Simulation summary

body-centered tetragonal In, under uniaxial strain of +1.6% in the [110] direction by r²SCAN+SOC -> density of states within about 0.2 eV of the Fermi level 0.400 states/eV per atom, mean Fermi velocity 16.38 10⁵ m/s, Drude plasma energy (mean over directions) 10.44 eV, resistivity times mean free path, ρλ (mean over directions) 7.696 10⁻¹⁶ Ω m² [experiment: unstrained In (I4/mmm): plasma energy 10.9 eV (unrestricted Drude plus two-Lorentz fit)]
tetragonal Ge1 Nb1 Ni1 in P4/nmm, in the unit cell of ZrNiGe by HSE -> density of states within about 0.2 eV of the Fermi level 0.496 states/eV per atom
cubic Ag1 Cu4 Y1 in F-43m by vdW-DF3-opt1 -> density of states within about 0.2 eV of the Fermi level 0.576 states/eV per atom
orthorhombic Al1 As3 Ga3 N1 in Pmm2, in the unit cell of Ga₃AlP₃N by r²SCAN+rVV10 -> density of states within about 0.2 eV of the Fermi level 0.028 states/eV per atom
cubic Co4 Ga1 Ti1 in F-43m by r²SCAN (remark: doubtful) -> density of states within about 0.2 eV of the Fermi level 1.169 states/eV per atom, spin polarisation near the Fermi level -34.00 %, largest spin moment on one atom 1.783 μB
cubic In2 Ni1 in Fm-3m, +1% (001) biaxial strain by LDA (VWN) -> density of states within about 0.2 eV of the Fermi level 0.451 states/eV per atom, mean Fermi velocity 9.519 10⁵ m/s
rhombohedral In1 N1 V2 in R-3m by GGA-PBEsol -> density of states within about 0.2 eV of the Fermi level 0.893 states/eV per atom, mean Fermi velocity 3.146 10⁵ m/s, shear modulus (Hill average) 68.45 GPa, Young's modulus (Hill average) 181.0 GPa, elastic constant C11 281.1 GPa, elastic constant C12 119.9 GPa
cubic Ir4 N1 in Pm-3m, in the unit cell of Co₄N by GGA-PBEsol -> density of states within about 0.2 eV of the Fermi level 0.840 states/eV per atom